Simulation summary

TaReS4 (tantalum rhenium sulfide), 2D sheet by DFT-PBE → ionization potential 5.64 eV
LiBiTi2O6 (P4/mmm) by DFT-PBE (remark: doubtful) → mean electron mass 0.70 electron masses
SrCaZrTiO6 (P4_2/m, #84) by WC (remark: doubtful: it includes the strain energy of another functional's geometry) → energy of formation -3.42 eV per atom
tetragonal perovskite barium metatitanate, under an applied pressure of 2 GPa by rigid-ion Morse (force field) (remark: doubtful) → volume 12.7 Å³ per atom [observed: BaTiO3 (P4mm) at ambient pressure: volume 12.81 Å³/atom (298 K, diffraction)]
magnesium germanium nitride (P3m1, #156) by DFT-r2SCAN → energy of formation -0.50 eV per atom
SnSi7C8 (Pm) by DFT-PBE → mean electron mass 0.36 electron masses
Ga4Al2N5P (P3m1, #156) by DFT-r2SCAN → volume 12.4 Å³ per atom
Mo3Ru3Al5 (Cm) by PET-OMat-S (machine-learned potential) (remark: without LO-TO splitting) → top optical phonon 364 cm⁻¹